Simulation summary

Cu3TaO4 in I23 by r2SCAN+U → formation energy -1.6 eV per atom
chalcopyrite cadmium germanium diphosphide in I-42d, no. 122 by HSE06 hybrid DFT → formation energy -0.2 eV per atom; vs experiment: formation enthalpy -97.2 kJ/mol
In$_2$Sn$_3$Bi$_2$ in Pnnm, no. 58 by r2SCAN+rVV10 → formation energy 0.1 eV per atom
CuGa$_2$AsS$_2$ in I-4m2, no. 119 by HSE06 hybrid DFT → formation energy -0.6 eV per atom
Al$_3$Ge in P2/c, no. 13, without spin polarization by r2SCAN meta-GGA → formation energy 0.1 eV per atom
Co$_3$SnGe$_2$ in P6/mmm, no. 191 by r2SCAN meta-GGA → formation energy -0.1 eV per atom
α-TeO2 in P41212 by r2SCAN meta-GGA → formation energy -1.1 eV per atom; vs experiment: formation enthalpy -323.3 kJ/mol (298 K, Barin thermochemical tables)
DyLuIrAu in F-43m by r2SCAN meta-GGA → formation energy -0.9 eV per atom
Y$_4$Bi$_3$Te$_3$ in P4mm, no. 99 by r2SCAN+rVV10 → formation energy -1.3 eV per atom
LiNiPtSb in P4/nmm by DFT (PBEsol) → formation energy -0.4 eV per atom
SeO2 in R-3 by r2SCAN+rVV10 → formation energy -0.7 eV per atom; vs experiment: SeO2 (P42/mbc): formation enthalpy -225.35 kJ/mol, or -0.77853 eV/atom (298 K)
Sc$_2$InC in P6$_3$/mmc, no. 194 by r2SCAN meta-GGA → formation energy -0.7 eV per atom